Simulation summary

compound; space group; theory; average volume per atom [Å3/atom]; lab value
titanium(II) telluride (TiTe); Pnma; HSE06; 21.2; TiTe (P63/mmc): volume 20.34 Å³/atom (diffraction)
copper silicide Cu3Si2; R-3m; WC; 12.2; -